Simulation summary

HSE03 run on elpasolite Cs2LiYCl6 [Fm-3m] finished: theoretical energy gap = 6.12 eV [measured: band gap = 7.5 eV (estimate from optical spectroscopy)]
optB88-vdW run on cubic ScN, +1.5% uniaxial strain along [001], other dimensions held finished: theoretical energy gap = 0.00 eV [measured: unstrained ScN (Fm-3m): band gap = 0.9 eV]
PBE0 run on CuPt-ordered InGaP2 [R3m] finished: theoretical energy gap = 2.26 eV [measured: band gap = 1.85 eV (CuPt-ordered, 298 K, ordered alloy, smallest gap observed)]
PBEsol run on Mn₂Cu₃Ni₃ [P4mm] finished: theoretical energy gap = 0.00 eV
HSE06@PBE run on Ge₃Si₅ [Cm], at 2 GPa finished: theoretical energy gap = 0.85 eV
r2SCAN+rVV10 run on 2H-WSe₂ [P6₃/mmc], -4.5% biaxial strain in the (0001) plane finished: theoretical energy gap = 1.07 eV [measured: unstrained WSe2 (2H, P63/mmc): band gap = 1.2 eV]
B3LYP run on K₂MgCrF₆ [I4/mmm], at 5 GPa finished: theoretical energy gap = 4.17 eV
LDA run on SbVSe₄ [P6̄m2], +2% biaxial strain in the (11-20) plane finished: theoretical energy gap = 0.00 eV
GW (G0W0 from PBE) run on SrAlSiH [P3m1], on the lattice of SrAlGeH finished: theoretical energy gap = 1.16 eV [measured: unstrained SrAlSiH (P3m1): optical gap = 0.63 eV (at an unstated temperature, by optical absorption)]
HSE06@PBE run on α-CsPbBr₃, +2% uniaxial strain along [110], other dimensions held finished: theoretical energy gap = 2.03 eV
PBE0@PBE run on GaAlN2 [P-6m2] finished: theoretical energy gap = 3.49 eV
PBEsol run on sulvanite-type Cu3TaS4 [P-43m] finished: theoretical energy gap = 1.89 eV [measured: band gap = 2.75 eV (sulvanite)]
LDA run on Hf₂ZrTiO₈ [Amm2] finished: theoretical energy gap = 2.71 eV
r2SCAN+SOC run on Au₂SiP₂ [Cmcm], at 4.5 GPa finished: theoretical energy gap = 0.00 eV
HSE06 run on Cs₃BrI₂ [P4/mmm] finished: theoretical energy gap = 4.99 eV
WC run on WMoO6 [P4mm] (remark: doubtful: the gap is so narrow that the bands may be crossed or inverted) finished: theoretical energy gap = 0.04 eV